Simulation summary

## ErPdSn in P-62m, No. 189
SevenNet-l3i5 (machine-learned potential) results
energy of formation: -0.93 eV/atom

## SiO2 in C2, -0.75% uniaxial strain along [100]
hybrid DFT (HSE06) results
calculated band gap: 7.55 eV
experimental value: unstrained SiO2 (amorphous, fused silica): band gap 9.0 eV (298 K)

## HfNbCu2Si4 in P4mm, on the lattice of TiNbCu2Si4
DFT (r2SCAN) results
mean distance to the nearest neighbour: 2.471 Å
mean distance from the Hf site to its 12 nearest neighbours: 2.770 Å

## Hf3Al2B4 in R32, No. 155, +1.6% uniaxial strain along [1-100]
hybrid DFT (HSE06) results
calculated band gap: 0.00 eV

## DyRuAsO in P4/nmm, No. 129
DFT (PBEsol) results
density of states within about 0.2 eV of the Fermi level: 2.036 states/eV per atom
spin polarisation near the Fermi level: -87.59 %
largest spin moment on one atom: 4.737 μB
experimental value: DyRuAsO (Pmmn): ordered moment 7.6 μB (for Dy, give or take 0.1, at 1.5 K, by neutron diffraction, on a polycrystal)

## Sc2In2Y3N7 in R3m, No. 160
hybrid DFT (HSE06) results
calculated smallest direct gap: 2.399 eV
hole mass (harmonic mean over directions): 0.599 m_e

## Al4NAs2Sb in I-42m, at 0.5 GPa
N12-SX results
calculated band gap: 1.27 eV

## SrAgZn2Al in Imm2, No. 44
DFT (PBEsol) results
lowest optical phonon at the zone centre (negative if imaginary): 74.96 cm⁻¹

## LaRh2B2O in I4/mmm, No. 139
DFT (PBEsol) results
energy of formation: -1.25 eV/atom

## ordered ZnS0.2Se0.8 in I-4m2, No. 119
DFT (PBEsol) results
elastic Debye temperature: 287.0 K

## LaGe2NbO8 in I-4, No. 82
PET-MAD-S 1.6+D3(BJ) (machine-learned potential) results
elastic constant C44: 20.26 GPa
Poisson's ratio (Hill average): 0.383
longitudinal speed of sound in a polycrystal: 6.325 km/s
transverse speed of sound in a polycrystal: 2.758 km/s
elastic Debye temperature: 413.6 K

## SrMg3Pd2 in P6/mmm, No. 191
DFT (PBEsol) results
bulk modulus: 57 GPa

## Cu2B2SSe3 in C2
WC results
mean electron mass: 0.43 m_e

## Hf2WPd in P4/mmm, No. 123, +4.5% uniaxial strain along [110]
DFT (PBEsol) results
lowest optical phonon at the zone centre (negative if imaginary): 82.13 cm⁻¹

## Sr2CaInO in P4/mmm, No. 123
MACE-MPA-0 (machine-learned potential) results
elastic constant C44: 43.19 GPa
Poisson's ratio (Hill average): 0.224
longitudinal speed of sound in a polycrystal: 4.344 km/s
transverse speed of sound in a polycrystal: 2.592 km/s
elastic Debye temperature: 285.1 K

## Zr2Co2Ag in Immm, No. 71, +0.75% biaxial strain in the (001) plane
TM results
density of states within about 0.2 eV of the Fermi level: 0.687 states/eV per atom
spin polarisation near the Fermi level: 5.62 %
largest spin moment on one atom: 0.621 μB

## Y2AgF8 in C2/m, No. 12
DFT (PBEsol) results
elastic Debye temperature: 337.6 K

## GdIr3Pt2 in P6/mmm, No. 191
TM results
volume: 17.3 Å³/atom

## MgAuZn2Se4 in I-42m, No. 121
WC results
energy of formation: -0.53 eV/atom

## NbAu4 in I4/m, No. 87, -2.4% uniaxial strain along [001]
DFT (r2SCAN) results
remark: without LO-TO splitting
top optical phonon: 158 cm-1

## Zr2VIn3 in R-3m
hybrid DFT (HSE06) results
remark: without LO-TO splitting
top optical phonon: 340 cm-1

## CsAlSeS in Ama2, No. 40, -0.5% uniaxial strain along [001]
MS2 results
energy relative to the unstrained cell: 0.086 meV/atom
uniaxial stress, positive in tension: -0.053 GPa

## Al2C in P-3m1, No. 164, on the lattice of Al2B
DFT (r2SCAN) results
density of states within about 0.2 eV of the Fermi level: 0.369 states/eV per atom

## Cs2TeN2 in R-3m, No. 166
DFT (r2SCAN) results
hole mass (harmonic mean over directions): 1.650 m_e

## BaB2GeO6 in R-3
r²SCAN+D3(BJ) results
energy of formation: -2.60 eV/atom

## CaRh2GaSi in I4mm, No. 107
hybrid DFT (HSE06) results
energy of formation: -1.01 eV/atom

## 27R-silicon carbide, +3% uniaxial strain along [1-100]
DFT (PBEsol) results
remark: without LO-TO splitting
top optical phonon: 929 cm-1
experimental value: unstrained SiC (3-layer polytype, F-43m): highest zone-centre phonon 795 cm⁻¹ (Raman)

## RbZnInBr6 in P312, No. 149
hybrid DFT (HSE06) results
calculated smallest direct gap: 3.962 eV
hole mass (harmonic mean over directions): 1.416 m_e
shear modulus (Hill average): 5.98 GPa
Young's modulus (Hill average): 15.78 GPa
elastic constant C11: 32.71 GPa
elastic constant C12: 15.54 GPa

## CdScS2 in R-3m
hybrid DFT (HSE06) results
elastic Debye temperature: 241.0 K

## RaPdF6 in R-3m, No. 166
DFT (PBEsol) results
hole mass (harmonic mean over directions): 5.086 m_e
shear modulus (Hill average): 20.88 GPa
Young's modulus (Hill average): 55.01 GPa
elastic constant C11: 78.34 GPa
elastic constant C12: 34.97 GPa

## YAgCu in I4mm, No. 107
r²SCAN-L results
density of states within about 0.2 eV of the Fermi level: 0.419 states/eV per atom
mean Fermi velocity: 5.591 10⁵ m/s

## BaCuO4 in P-1, No. 2
DFT (PBEsol) results
shear modulus (Hill average): 19.11 GPa
Young's modulus (Hill average): 51.26 GPa
Poisson's ratio (Hill average): 0.342
longitudinal speed of sound in a polycrystal: 3.912 km/s
transverse speed of sound in a polycrystal: 1.919 km/s
elastic Debye temperature: 265.4 K